Computed values

When Co4Ga3Ge [R3, No. 146] is calculated with MACE-MPA-0 (machine-learned potential), the volume is 12 A^3/atom.
When Mn2B2Sn [Cmmm, No. 65] is calculated with mBEEF, the DOS near EF (about ±0.2 eV) is 0.715 states/eV per atom, the spin polarization P close to the Fermi level is -47.62 % and the largest single-site spin moment (m_max) is 2.276 μ_B.
We ran HSE06 on LaTaO4 [Pbca] (-1.2% biaxial strain in the (001) plane) and found that its electron band mass is 0.53 m_e.
We ran SCAN+rVV10 on InBP2 [P3m1] (+0.75% biaxial strain in the (0001) plane) and found that its calculated bandgap energy is 0.0 eV.
When C6H8O4 [P1, No. 1] (under 3 GPa) is calculated with LDA (remark: doubtful: the cell's symmetry or starting geometry may have kept it from a lower structure), the electron band mass is 2.40 m_e.
We ran PBE0 on Y4C3 [I-43d, No. 220] (under 4.5 GPa) and found that its calculated bandgap energy is 1.6 eV.
When δ-NbNi3 is calculated with HSE06, the volume is 12 A^3/atom. In the lab, it shows a volume of 12.32 Å³/atom (diffraction).
When FeGa2S4 [P-3m1] (spins ferromagnetic) is calculated with r²SCAN+rVV10, the magnetic moment is 0.6 Bohr magnetons per atom.
When RbTiSe2 [C2/c, No. 15] is calculated with PBEsol (remark: doubtful: the gap is so narrow that the bands may be inverted), the hole effective mass (harmonic mean over directions) is 2.895 m_e.
We ran PBEsol on Ag7Zr6F31 [R-3, No. 148] (uniaxial strain ∥ [11-20]: +0.5%) and found that its electron band mass is 0.68 m_e.
When SnSb2O6 [C2/c, No. 15] (-1.6% equibiaxial strain in (001)) is calculated with r²SCAN, the energy relative to the unstrained structure is 5.400 meV per atom and the ⟨σ∥⟩ (tension positive) is -4.004 GPa.
We ran GAM on CuB2SiO6 [R-3, No. 148] and found that its magnetic moment is 0.1 Bohr magnetons per atom.
We ran r²SCAN on Ba3Sc2HfO9 [P-3m1, No. 164] (+1% equibiaxial strain in (0001)) and found that its out-of-plane strain ε⊥ for the (0001) orientation is -0.821 %.
When Rh7Sn3 [C2/m, No. 12] (uniaxial strain ∥ [010]: +1.5%) is calculated with r²SCAN, the distance from Sn to its farthest first-shell neighbor is 3.226 Å and the mean lateral strain ε_lat is -0.540 %.
We ran r²SCAN+rVV10 on HfMnIr2 [Fm-3m, No. 225] and found that its magnetic moment is 1.3 Bohr magnetons per atom.
When B20 CoSi [P213, No. 198] (under biaxial strain of +3% in the (110) plane, other dimensions fixed) is calculated with r²SCAN, the energy relative to the unstrained structure is 30.89 meV per atom and the ⟨σ∥⟩ (tension positive) is 14.67 GPa.
We ran r²SCAN on MnFeCo3Ni2Pd [C2/c, No. 15] and found that its ΔHf is -0.1 eV/atom.
We ran MACE-MPA-0 (machine-learned potential) on MgZn4SSe4 [R3m, No. 160] and found that its softest optical mode frequency at q = 0 (negative if unstable) is 34.58 cm-1.
We ran HSE06 on Na2PdO3 [C2/m, No. 12] and found that its calculated bandgap energy is 2.6 eV.
We ran PBEsol on Ti4CN [Cmmm, No. 65] (at the lattice parameters of Hf4CN) and found that its DOS near EF (about ±0.2 eV) is 0.734 states/eV per atom.
We ran LDA+SOC on U2Nb [P6/mmm, No. 191] and found that its volume is 18 A^3/atom.
When NiGeO3 [R-3, No. 148] (R-3-type order, 62% pairs of dissimilar atoms) is calculated with r²SCAN+rVV10 (remark: not the ground state; doubtful: it includes the strain energy of another functional's geometry), the ΔHf is -1.5 eV/atom.
When FeB-type MnB [Pnma, No. 62] is calculated with r²SCAN, the DOS near EF (about ±0.2 eV) is 0.216 states/eV per atom, the spin polarization P close to the Fermi level is -21.62 % and the largest single-site spin moment (m_max) is 2.275 μ_B.
We ran TPSS on MnLi3Zn4 [P4/mmm, No. 123] and found that its DOS near EF (about ±0.2 eV) is 0.360 states/eV per atom, its spin polarization P close to the Fermi level is -18.09 % and its largest single-site spin moment (m_max) is 2.902 μ_B.